Calculated properties

Task: estimate the HSE result for Mn$_{4}$Fe$_{2}$AlGa (space group Pmmm) (1/1 superlattice).
Answer: magnetic moment per atom 2.3 μB/atom

Task: estimate the GGA-PBEsol result for PtPdFe$_{3}$ (space group I4mm).
Answer: magnetic moment per atom 1.7 μB/atom

Task: estimate the rSCAN result for cubic Laves phase ZrMn$_{2}$.
Answer: magnetic moment per atom 0.8 μB/atom

Q: What does BEEF-vdW give for 1T-VTe$_{2}$ (space group P$\bar{3}$m1)?
A: The magnetic moment per atom is 0.4 μB/atom.

Task: estimate the HISS result for Fe2Co4ZnSi (space group P4/mmm) (1 + 1 superlattice).
Answer: magnetic moment per atom 1.4 μB/atom

Q: What does rMS-RPBEl give for Ti3Pb (space group Pm-3n)?
A: The magnetic moment per atom is 0.5 μB/atom.

Task: estimate the GGA-PBEsol result for MnVFeSi (space group Pmm2) (2/2 superlattice) (remark: doubtful).
Answer: magnetic moment per atom 0.4 μB/atom

Task: estimate the GGA-PBEsol result for KGdSe2 (space group R-3m).
Answer: magnetic moment per atom 1.8 μB/atom

In the lab, MnFe2Si (L21, Fm-3m) shows a saturation moment per atom of 0.44 μB (spontaneous magnetisation at 4.2 or 5 K).
Task: estimate the TM result for MnFe$_{2}$Si (space group P4/mmm).
Answer: magnetic moment per atom 1.4 μB/atom

Q: What does r²SCAN give for GdLuCu$_{2}$Si$_{2}$ (space group P$\bar{3}$m1) (1/1 superlattice)?
A: The magnetic moment per atom is 1.2 μB/atom.

Q: What does mBEEF give for Mn2Co2Pt2AlGa (space group P-4m2) (1 + 1 superlattice)?
A: The magnetic moment per atom is 1.3 μB/atom.

Task: estimate the HSE12s result for CsGdS$_{2}$ (space group R$\bar{3}$m).
Answer: magnetic moment per atom 1.8 μB/atom

Task: estimate the HSE result for ErVS$_{4}$ (space group I4$_{1}$/amd).
Answer: magnetic moment per atom 0.5 μB/atom

Task: estimate the GGA-PBEsol result for CsNiS$_{2}$ (space group R$\bar{3}$m).
Answer: magnetic moment per atom 0.2 μB/atom

Q: What does PBEsol+SOC give for Co$_{2}$AgAl (space group P4/mmm)?
A: The magnetic moment per atom is 0.5 μB/atom.

Task: estimate the r²SCAN result for Co$_{2}$PtPdCuSi (space group P$\bar{4}$m2) (4/4 superlattice).
Answer: magnetic moment per atom 0.4 μB/atom

Task: estimate the BEEF-vdW result for Mn$_{2}$Ir$_{5}$Rh$_{5}$ (space group Pmmm) (1/1 superlattice).
Answer: magnetic moment per atom 0.3 μB/atom

Task: estimate the HSE result for NaSmTe2 (space group R-3m).
Answer: magnetic moment per atom 1.2 μB/atom

Q: What does GGA-PBEsol give for HfFeZn2Ag2 (space group Imm2) (1 + 1 superlattice)?
A: The magnetic moment per atom is 0.3 μB/atom.

Task: estimate the r²SCAN result for FeNiCo$_{6}$Al$_{4}$ (space group Pmmm) (2/2 superlattice).
Answer: magnetic moment per atom 0.7 μB/atom

Q: What does r²SCAN give for Co$_{6}$NiPt (space group P4/mmm) (1/1 superlattice)?
A: The magnetic moment per atom is 1.6 μB/atom.

Task: estimate the GGA-PBEsol result for Sr$_{2}$FeCuO$_{4}$ (space group Amm2) (1/1 superlattice).
Answer: magnetic moment per atom 0.4 μB/atom

Q: What does DFT-LDA give for Mn3Fe3Ge2 (space group Pmmm) (1 + 1 superlattice)?
A: The magnetic moment per atom is 0.6 μB/atom.

Q: What does SCAN+rVV10 give for Ca$_{2}$Mn$_{2}$SbAsH$_{2}$ (space group P4mm) (1/1 superlattice) (remark: not the ground state; doubtful: the cells may be in different spin or electronic states, so their differences needn't come from the stated change)?
A: The magnetic moment per atom is 0.6 μB/atom.

When Fe0.75Co0.25 (alloy, Im-3m) is measured, the saturation moment per atom is 2.45 μB (magnetization).
Task: estimate the GGA-PBEsol result for Fe$_{3}$Co (space group Pmmn) (remark: doubtful).
Answer: magnetic moment per atom 0.2 μB/atom

Task: estimate the MVS result for MnCo$_{2}$Al$_{4}$ (space group P4/mmm) (remark: not the ground state).
Answer: magnetic moment per atom 0.5 μB/atom

Q: What does r²SCAN give for TiNbCo$_{4}$ (space group Pmma) (2/2 superlattice) (remark: doubtful)?
A: The magnetic moment per atom is 0.9 μB/atom.

Q: What does AM05 give for HfTiFe$_{4}$Al$_{2}$ (space group P4/mmm) (1/1 superlattice)?
A: The magnetic moment per atom is 0.2 μB/atom.

Task: estimate the GGA-PBEsol result for Mn$_{2}$Cu$_{5}$Ni$_{5}$ (space group Pmm2) (1/1 superlattice) (remark: not the ground state).
Answer: magnetic moment per atom 0.7 μB/atom

Q: What does LAK give for Na$_{2}$TiAlTe$_{4}$ (space group P$\bar{3}$m1) (1/1 superlattice)?
A: The magnetic moment per atom is 0.1 μB/atom.

Task: estimate the GGA-PBEsol result for GdLuO$_{3}$ (space group P3m1) (1/1 superlattice).
Answer: magnetic moment per atom 1.4 μB/atom

Q: What does mBEEF give for Ba$_{2}$Mg$_{4}$CoPt (space group Amm2) (1/1 superlattice)?
A: The magnetic moment per atom is 0.2 μB/atom.